- Zr3N4 (R-3m): r2SCAN meta-GGA V/N 12.3 Å3/atom [measured: Zr3N4 (I-43d): volume 10.94 Å³/atom (diffraction)]
- ZnBeI4 (I222): r2SCAN+rVV10 electron effective mass me* along the c direction 0.67 mₑ, conduction-band effective mass along b 0.70 mₑ, electron effective mass along [100] 0.87 mₑ